First-principles data

Experimentally, AlO3Sc (Pnma) at ambient pressure has a volume of 9.30 Å³/atom (diffraction). At the PBE level, AlO3Sc (R3c) (at 7.5 gigapascals) shows a volume of 9.6 Å³ per atom. According to PBE, FeB-type SiTi (Pnma) (+1% uniaxial strain parallel to [001]) has a density of states within about 0.2 eV of the Fermi level of 0.322 states/eV per atom, an energy relative to the unstrained cell of 1.279 meV/atom and a uniaxial stress, positive in tension of 2.650 GPa. In the lab, CoSi2 (Fm-3m) shows a Young's modulus of 160 GPa, a C11 of 225 GPa (single crystal, 298 K, ultrasonic) and a C12 of 138 GPa (single crystal, 298 K, ultrasonic). At the PBE level, fluorite-type CoSi2 (Fm-3m) shows a density of states within about 0.2 eV of the Fermi level of 0.350 states/eV per atom, a mean Fermi velocity of 7.389 10⁵ m/s, a shear modulus (Hill average) of 66.01 GPa, a Young's modulus (Hill average) of 176.4 GPa, an elastic constant C11 of 238.0 GPa and an elastic constant C12 of 149.6 GPa. At the PET-MAD-S 1.6 (machine-learned potential) level, a 2D form of ordered MoS0.5Se1.5 (under an in-plane biaxial strain of +1.6%) shows an energy relative to the unstrained cell of 6.249 meV/atom and a mean in-plane stress, positive in tension of 1.917 N/m. In the lab, unstrained Te (P3121) shows a band gap of 0.33 eV. At the PBEsol level, Te-I (+1.5% biaxial strain in (10-10), no Poisson relaxation) (remark: doubtful: the gap is so narrow that the bands may be crossed or inverted) shows a calculated smallest direct gap of 0.139 eV. Experiment gives Rb2S (Fm-3m) a volume of 37.31 Å³/atom (diffraction). At the LDA level, antifluorite Rb2S shows a volume of 35.6 Å³ per atom. At the LDA level, Cs2TeSe2 (Cmc21) (+0.8% uniaxial strain along [010]) shows a calculated smallest direct gap of 0.745 eV. According to PBEsol, O6ScSn2Ta (Fm-3m) has a density of 7.046 g/cm³, a mean distance to the nearest neighbour of 2.161 Å, a lattice constant a of 8.079 Å and a mean distance from the Sc site to its 6 nearest neighbours of 2.063 Å. According to Stillinger-Weber (force field), ordered HgSe0.4Te0.6 (C2) (+1.5% (001) biaxial strain) has an energy relative to the unstrained cell of 2.647 meV/atom and a mean in-plane stress, positive in tension of 0.896 GPa. According to MACE-MPA-0 (machine-learned potential), COTi2 (R-3m) has a bulk modulus of 213 GPa. According to PBE, HfMn (P-6m2) (remark: not the ground state) has a density of states within about 0.2 eV of the Fermi level of 0.962 states/eV per atom, a mean Fermi velocity of 2.748 10⁵ m/s, a spin polarisation near the Fermi level of -12.35 %, a shear modulus (Hill average) of 29.53 GPa, a Young's modulus (Hill average) of 80.22 GPa and an elastic constant C11 of 132.2 GPa. As measured, SrCoO2.5 (Ima2) has an ordered moment of 3.12 μB (for Co, give or take 0.13, the larger of two, on the octahedral site, at 10 K, by neutron diffraction, on a powder). At the PBE level, Co2O5Sr2 (P4/mmm) (ferromagnetic (100) planes stacked antiferromagnetically) shows a density of states within about 0.2 eV of the Fermi level of 0.848 states/eV per atom, a spin polarisation near the Fermi level of 27.34 %, a largest spin moment on one atom of 2.059 μB and an energy relative to the ferromagnetic start of 174.4 meV per Co atom.